Simulation summary

crystal & space group & system & measured & functional & volume [Å^3/atom] \\
\hline
Pd$_{2}$BiTlO$_{6}$ & Cccm & - & - & r2SCAN+rVV10 & 13.2 \\
MoCrO$_{4}$ & P$\bar{4}$2$_{1}$m & - & - & r2SCAN+U & 10.6 \\
InMnBr$_{3}$ & Pnma & - & - & r2SCAN+U+rVV10 & 28.3 \\
MnVB$_{2}$O$_{6}$ & P$\bar{1}$ & - & - & r2SCAN+U & 9.3 \\
Ni$_{3}$Ho$_{2}$Ge & R$\bar{3}$m & - & - & DFT (r2SCAN) & 15.5 \\
Ag$_{5}$La$_{2}$Ca$_{3}$ & R$\bar{3}$m & - & - & DFT (r2SCAN) & 26.1 \\
AuCuI$_{4}$ & P4$_{2}$/mcm & - & - & hybrid DFT (HSE06) & 57.3 \\
CaSrSi$_{4}$ & I$\bar{4}$m2 & - & - & DFT (r2SCAN) & 21.7 \\
HgSe$_4$SiSr & Ama2 & - & - & r2SCAN+rVV10 & 27.2 \\
Sr2UZrO6 & P21/c & - & - & r2SCAN+U & 15.0 \\
Mn$_{9}$Li$_{2}$O$_{16}$ & P$\bar{4}$ & - & - & r2SCAN+U & 10.7 \\
In$_{2}$Rh$_{3}$Lu & P6/mmm & - & - & DFT (r2SCAN) & 19.1 \\
Ti$_{2}$Sc$_{2}$C & P$\bar{3}$m1 & - & - & DFT (r2SCAN) & 17.5 \\
ZrKTe$_{2}$ & R3m & - & - & r2SCAN+rVV10 & 30.8 \\
Sb2Te3 & Pmmn & - & Sb2Te3 (R-3m): volume = 31.24 Å³/atom (diffraction) & r2SCAN+D4 & 30.7 \\
AcCs$_{2}$Cl$_{5}$ & Cmcm & NSP calculation & - & DFT-PBE & 39.5 \\